First-principles data

hexagonal Hf₄ZnC₂S (P-6m2, hexagonal) by HISS -> DOS within ~0.2 eV of EF 0.315 states/eV per atom
Li2SnGeSe4 (Cm) by HSE -> formation energy per atom -0.76 eV atom⁻¹
SrPbSn2O6 (Imm2) by GGA-PBEsol -> compression modulus 153 GPa
tetragonal AgGa₄AlTe₈ (P-42m, tetragonal) by GGA-PBEsol -> lowest Γ-point phonon frequency excluding acoustic modes (imaginary reported as negative) 33.11 cm⁻¹
TiNbMoGe (P4mm) by HSE -> DOS within ~0.2 eV of EF 0.545 states/eV per atom, mean magnitude of the group velocity on the Fermi surface 4.063 10⁵ m/s, G_VRH 89.21 GPa, Young's modulus E in the Hill approximation 231.6 GPa, elastic stiffness coefficient c11 283.1 GPa, elastic stiffness coefficient c12 155.4 GPa
monoclinic AlBN₂ (Pm, monoclinic), +2% uniaxial strain along [100], other dimensions held by rVV10 (remark: without LO-TO splitting) -> ω_max(Γ) 1385 cm⁻¹
L12 MnNi3 (Pm-3m), +1% uniaxial strain along [001] by HISS (remark: doubtful: the run may have ended in a false, metastable or unconverged electronic or spin state) -> total magnetic moment per atom 1.48 μ_B/atom [experimental value: unstrained Ni0.75Mn0.25 (Pm-3m): saturation moment per atom = 1.02 μB (atomically ordered)]
zinc-blende InP (F-43m, cubic), -2% biaxial strain in the (110) plane by CHGNet 0.3.0 (machine-learned potential) (remark: without LO-TO splitting) -> ω_max(Γ) 218 cm⁻¹ [experimental value: unstrained InP (zincblende, F-43m): highest zone-centre phonon = 308.2 cm⁻¹ (4.2 K, quoted from earlier work)]
Ti2C (Pbcn) by HSE (remark: doubtful: it includes the strain energy of another functional's geometry) -> energy relative to the Fd-3m phase 72.41 meV/atom
RuPd5 (P-62m) by N12 -> DOS within ~0.2 eV of EF 1.995 states/eV per atom
tetragonal Ba₂CaRuS₆ (I4/m, tetragonal) by GGA-PBEsol -> compression modulus 66 GPa
monoclinic Ga₄Al₂AsP₅ (Cm, monoclinic) by optB88-vdW (remark: doubtful: it includes the strain energy of another functional's geometry) -> mixing enthalpy with respect to Cmc21 Ga₂AlP₃ and Cmc21 Ga₂AlAs₃ 6.724 meV/atom
orthorhombic Rb₃Na₂I₅ (Immm, orthorhombic) by r²SCAN+D3(BJ)-ATM -> mh* (harmonic average over directions) 1.107 m0
BaSrSc2S6 (Cm) by mTASK -> mh* (harmonic average over directions) 1.218 m0
monoclinic SrLi₂GeS₂Se₂ (C2, monoclinic), +2% biaxial strain in the (001) plane, other dimensions held by GGA-PBEsol (remark: without LO-TO splitting) -> ω_max(Γ) 368 cm⁻¹
tetragonal V₂Os₃ (I4/mmm, tetragonal) by r²SCAN -> V/N 13.8 A^3/atom
tetragonal GaNbO₄ (I-4, tetragonal) by PBEsol+U (remark: without LO-TO splitting) -> ω_max(Γ) 981 cm⁻¹
tetragonal LiAgGa₂Te₄ (I-4, tetragonal) by r²SCAN+D4 -> V/N 29.8 A^3/atom
trigonal GePb₂Te₃ (P-3m1, trigonal), at 2 GPa by GGA-PBEsol -> V/N 29.6 A^3/atom
rhombohedral InAlPSb (R3m, rhombohedral) by r²SCAN -> V/N 27.3 A^3/atom
tetragonal Mg₂PbSiSb₄ (I-4, tetragonal), +1.6% biaxial strain in the (001) plane by r²SCAN -> lattice strain perpendicular to the (001) planes -1.994 %
Ag2ZnSiS3Se (Cm), on the lattice of Ag2CdSiS3Se by HSE -> calculated bandgap 1.74 eV
Mg4ZnS2Se3 (Imm2), +0.75% biaxial strain in the (001) plane by GGA-PBEsol (remark: without LO-TO splitting) -> ω_max(Γ) 361 cm⁻¹
SnGe3Si6 (Imm2), -1.5% biaxial strain in the (100) plane by r²SCAN -> unit-cell parameter a 3.996 Å, lattice parameter b 3.907 Å, c 27.71 Å, D_calc 3.877 g/cm^3, mean NN distance 2.389 Å, d_min(Ge–first shell) 2.377 Å
triclinic GaCl₂I (P-1, triclinic), at 2 GPa by M06 -> calculated bandgap 4.76 eV
monoclinic CdZn₃S₃Te (Cm, monoclinic), +3% uniaxial strain along [100] by HSE -> V/N 23.7 A^3/atom
β-MoGe2 (I4/mmm), -1.6% uniaxial strain along [001] by SevenNet-0 (machine-learned potential) (remark: without LO-TO splitting) -> ω_max(Γ) 218 cm⁻¹
tetragonal AgCuHgSnS₄ (I-4, tetragonal) by r²SCAN (remark: without LO-TO splitting) -> ω_max(Γ) 334 cm⁻¹
Ca2BrF3 (Pn-3m) by r²SCAN -> highest Γ-point phonon frequency of the simulation cell 378.5 cm⁻¹
orthorhombic Pb₂MgSSe₂ (Imm2, orthorhombic) by GGA-PBEsol -> V/N 24.9 A^3/atom
tetragonal BeZnS₂ (I-42d, tetragonal) by HSE -> formation energy per atom -1.04 eV atom⁻¹
monoclinic NiV₂O₆ (C2/m, monoclinic) by HSE -> calculated bandgap 3.75 eV